According to WC, NbSi<sub>7</sub>C<sub>8</sub> (P3m1, trigonal) (remark: doubtful: it includes the strain energy of another functional's geometry) has a formation energy of -0.17 eV per atom.
According to GGA-PBEsol, Sc<sub>2</sub>O<sub>3</sub> (P4<sub>2</sub>/mcm, tetragonal) has a formation energy of -3.24 eV per atom. As measured, Sc2O3 (Ia-3) has a formation enthalpy of -1908 kJ/mol (298 K, Kubaschewski thermochemical tables).
At the GGA-PBE level, ZrTiN<sub>2</sub> (P-6m2, hexagonal) (input structure in space group P-6m2) shows a formation energy of -1.60 eV per atom.
According to LDA, WP<sub>2</sub> (I4/mmm, tetragonal) (remark: doubtful: it includes the strain energy of another functional's geometry) has a formation energy of -0.12 eV per atom.
According to optB88-vdW, MoReSe4 (Cm) has a formation energy of -0.37 eV per atom.
At the PBE+D3(BJ) level, RbBH8O7 (P-1) shows a formation energy of -1.28 eV per atom.
At the MACE-MPA-0 (machine-learned potential) level, InGaAlAs<sub>3</sub> (P3m1, trigonal) shows a formation energy of -0.33 eV per atom.
According to GGA-PBE, Nb<sub>2</sub>S<sub>5</sub> (Cmmm, orthorhombic) has a formation energy of -0.61 eV per atom.
According to AM05, Ta<sub>2</sub>O<sub>5</sub> (Pmmn, orthorhombic) (remark: doubtful: it includes the strain energy of another functional's geometry) has a formation energy of -2.87 eV per atom. When Ta2O5 (phase not stated) is measured, the formation enthalpy is -2091.6 kJ/mol, or -3.0969 eV/atom (298 K).
At the AM05 level, Sc<sub>3</sub>Mn<sub>3</sub>Sn<sub>2</sub> (P-6m2, hexagonal) shows a formation energy of -0.07 eV per atom.
According to PET-OMat-S (machine-learned potential), pyrite-type CuSe<sub>2</sub> has a formation energy of -0.08 eV per atom. Measurements on CuSe2 (phase not stated) find a formation enthalpy of -10.3 kcal/mol (298 K).
At the LDA level, TiNbB<sub>2</sub> (P4/mmm, tetragonal) shows a formation energy of -0.55 eV per atom.
According to GGA-PBEsol, Mo<sub>5</sub>RuAl<sub>2</sub> (P-4m2, tetragonal) has a formation energy of -0.22 eV per atom.
At the MACE-MPA-0 (machine-learned potential) level, Ta2VSi6 (C222) shows a formation energy of -0.47 eV per atom.
At the GGA-PBEsol level, RuVO4 (Cmmm) (remark: doubtful: it includes the strain energy of another functional's geometry) shows a formation energy of -1.77 eV per atom.
According to AM05, orthorhombic perovskite LaCrO3 (remark: not the ground state; doubtful: it includes the strain energy of another functional's geometry) has a formation energy of -2.81 eV per atom. Experiment gives it a formation enthalpy of -1536 kJ/mol (298.15 K, from solid-state cell emf measured at 875-1175 K).